Calculated properties

crystal & symmetry & system & functional & remark & result & experiment \\
\hline
tetragonal V5RhIn2 & P-4m2 & - & v2-sregTM & - & density of states within about 0.2 eV of the Fermi energy 0.712 states/eV per atom & - \\
Cu4AgAl5 & P4/mmm & - & PET-OMat-S (machine-learned potential) & - & average volume per atom 14.0 Å^3/atom & - \\
tetragonal TiZnCd2 & P4/mmm & - & WC & - & density of states within about 0.2 eV of the Fermi energy 0.909 states/eV per atom; ⟨vF⟩ 3.243 10⁵ m/s; Hill shear modulus 42.57 GPa; isotropic Young's modulus in the Voigt–Reuss–Hill (VRH) scheme 112.0 GPa; elastic stiffness coefficient c11 125.0 GPa; elastic stiffness coefficient c12 94.41 GPa & - \\
rhombohedral Au2NiSn & R3m & [1-100]–[0001] shear strain: +3.6% & PBEsol+SOC & - & density of states within about 0.2 eV of the Fermi energy 0.563 states/eV per atom; ⟨vF⟩ 5.946 10⁵ m/s & - \\
Ba2MnP2O8 & C2/m & +0.8% biaxial strain in the (001) plane & r²SCAN & - & average volume per atom 16.6 Å^3/atom & unstrained Ba2MnP2O8 (P21/c): volume 14.89 Å³/atom (diffraction) \\
Al4GaNP4 & Imm2 & -1% uniaxial strain along [001] & LDA & - & reciprocal of the direction-averaged inverse hole effective mass 0.438 mₑ & - \\
monoclinic NbPt & P2/m & - & GGA-PBEsol & without LO-TO splitting & highest phonon wavenumber at q = 0 (without LO–TO splitting) 239 1/cm & - \\
monoclinic Pb2MgZnS4 & Pm & keeping the Pb2MgZnSe4 lattice & DSH & doubtful: a control may not isolate what it is meant to, or may not be quite as described & calculated minimum direct band gap 3.539 eV & - \\
MnRuBi3 & Cmmm & - & PBEsol+DMFT & - & largest paramagnetic-state d-shell local moment at long times 3.997 μB; largest instantaneous d-shell moment m_inst 4.070 μB & - \\
hexagonal Pt2In & P63/mmc & - & RPA@r2SCAN & - & formation enthalpy -0.44 eV/atom & - \\
ZrNbPt2Pd4 & P4/mmm & - & r²SCAN & - & density of states within about 0.2 eV of the Fermi energy 0.795 states/eV per atom & - \\
monoclinic C26H16O2 & P21/c & at 1.5 GPa & HSE06+D3 & - & average volume per atom 8.9 Å^3/atom & C26H16O2 (P21/c) at ambient pressure: volume 10.26 Å³/atom (296 K, diffraction) \\